According to DFT-r2SCAN, CaYSe2F (space group P4/nmm) (remark: doubtful: the gap is so narrow that the bands may be crossed or inverted) has a theoretical smallest direct gap of 0.277 eV.
At the MACE-MPA-0 (machine-learned potential) level, the Zr_Y defect in Al₆Y (space group P4/nbm) (1 in 4) shows a substitution energy of 0.65 eV.
At the vdW-DF3-opt2 level, the Te_Ti defect in ramsdellite-type TiO₂ (1 in 16) (remark: doubtful: it includes the strain energy of another functional's geometry) shows a substitution energy of 7.60 eV.
At the DFT-r2SCAN level, the neutral Vac_Ga defect (site 1 of 2) in ordered LaGa₀.₈Al₀.₂ (space group P4/mmm) (40-atom cell, from the pure elements) shows a formation energy of 1.34 eV.
At the DFT-HSE06 level, BiPd₄Pt₄(1 0 0) (space group I4/mmm) (12.7 Å film) shows a theoretical band gap of 0.00 eV.
At the DFT-PBEsol level, Hf2FeIr2CuGa2 (space group P-4m2) shows a density of states within about 0.4 eV of the Fermi level of 0.471 states/eV per atom, a spin polarisation near the Fermi level of 24.32 % and a largest spin moment on one atom of 0.563 μB.
According to HSE12s, the (11-20) surface of WTiSi2C4 (space group P3m1) (7.9 Å film) (remark: doubtful: it includes the strain energy of another functional's geometry) has a surface energy of 2.25 J/m2.
According to DFT-r2SCAN, Rh₃Mn₂Sb(101̄0) (space group P3̄m1) (11.3 Å film) has a work function of 4.18 eV.
At the DFT-PBEsol level, the neutral Ta_Ti defect in TiTa₂O₆ (space group P4₂/mnm) (36-atom cell, from the pure elements) (remark: doubtful) shows a formation energy of 1.41 eV.
At the vdW-DF-cx level, Mg₃Ba (space group Fm3̄m) shows a density of states within about 0.2 eV of the Fermi level of 0.800 states/eV per atom.
According to DFT-r2SCAN, the Ni_Co defect in Al₂AgCo (space group I4̄m2) (1 in 9) (remark: doubtful: it includes the strain energy of another functional's geometry) has a substitution energy of -0.66 eV.
According to DFT-PBEsol, AlRu₃Sc₂ (space group Cmmm) has a formation energy of -0.53 eV/atom.
At the DFT-r2SCAN level, Sc₆SiSe₃S₂(0 1 0) (space group C2/m) (16.8 Å film) shows a surface energy of 1.02 J/m2.
At the DFT-r2SCAN level, ordered Sn₀.₅Ge₀.₅Te (space group Cm) shows a formation energy of -0.14 eV/atom.
At the HSE12s level, the (11-20) surface of LaYGeSe (space group R3m) (4.2 Å film) (remark: doubtful: it includes the strain energy of another functional's geometry) shows a surface energy of 0.97 J/m2.
At the DFT (LDA) level, NbMoS2Se2 (space group Cm) shows a theoretical band gap of 0.00 eV.
At the r2SCAN-L level, a neutral Ti vacancy in MgTiGa2 (space group P4/mmm) (32-atom cell, from the pure elements) (remark: doubtful: it includes the strain energy of another functional's geometry) shows a formation energy of 1.08 eV.
At the SCAN+rVV10 level, the neutral Cd_S defect in CdYb₂S₄ (space group I4₁/amd) (28-atom cell, from the pure elements) (remark: doubtful: it includes the strain energy of another functional's geometry) shows a formation energy of 6.93 eV.
According to DFT-PBEsol, TaLa₂N₃O (space group Immm) has a formation energy of -1.86 eV/atom.
According to r2SCAN+rVV10, an ultrathin sheet of AgS₂ (space group Fmmm) (3 layers) has a theoretical band gap of 0.00 eV.
At the DFT-HSE06 level, Ag₂LiFrS₂ (space group C2/m) shows a density of 4.146 g/cm³, a mean distance to the nearest neighbour of 2.567 Å, a lattice constant a of 10.04 Å, a lattice constant b of 6.018 Å, a lattice constant c of 6.758 Å and a β of the conventional cell of 90.16 °.
At the DFT-HSE06 level, InAuZr (space group F4̄3m) shows an onset of strong absorption (10 per μm) of 1.279 eV, a reflectance at 589 nm of 53.43 %, a refractive index at 589 nm of 5.161, an extinction coefficient at 589 nm of 2.525, a refractive index at 193 nm of 1.529 and an extinction coefficient at 193 nm of 2.410.
According to DFT-HSE06, the Ga_Sn defect (site 1 of 3) in PtSn₃S₄Se₄ (space group P3m1) (1 in 9) (remark: doubtful: it includes the strain energy of another functional's geometry) has a substitution energy of 0.63 eV.
According to DFT-PBEsol, the neutral Vac_Si defect in ThCr2Si2-type Co₂SrSi₂ (25-atom cell) has a density of states within about 0.4 eV of the Fermi level of 0.617 states/eV per atom.
At the DFT-PBEsol level, Sc₆As₂S (space group C2/m) shows a theoretical band gap of 0.00 eV.
According to HISS+SOC, PdCs₂H₂(0 0 1) (space group Pnnm) (10.8 Å film) has an electron affinity of 0.90 eV.
According to DFT-PBEsol, SnMnTl₂Cl₆(112̄0) (space group R3̄) (11.1 Å film) (remark: not the ground state) has a theoretical band gap of 1.47 eV.
According to DFT-r2SCAN, NiSrSi₃ (space group I4mm) has a lattice constant a of 4.173 Å, a lattice constant c of 9.776 Å, a density of 4.499 g/cm³, a mean distance to the nearest neighbour of 2.488 Å and a shortest distance between two atoms of 2.326 Å. When it is measured, a = 4.193 Å (X-ray powder diffraction).
According to DFT-PBEsol, the (001) surface of FeAs4 (space group C2/m) (18.6 Å film) has a work function of 4.79 eV.
According to DFT-PBEsol, a neutral Zr vacancy (15-fold site) in Zr3InN (space group Cmcm) (30-atom cell) has a density of states within about 0.4 eV of the Fermi level of 0.661 states/eV per atom.
According to DFT-HSE06, the Ni_Cu defect (site 2 of 3) in Cu₅CoY₆ (space group C2/m) (1 in 10) has a substitution energy of -0.19 eV.
According to DFT-r2SCAN, the neutral Zn_Al defect (site 2 of 3) in Al₃Zn₃Ta₂ (space group Pmmm) (32-atom cell) has a density of states within about 0.4 eV of the Fermi level of 0.265 states/eV per atom.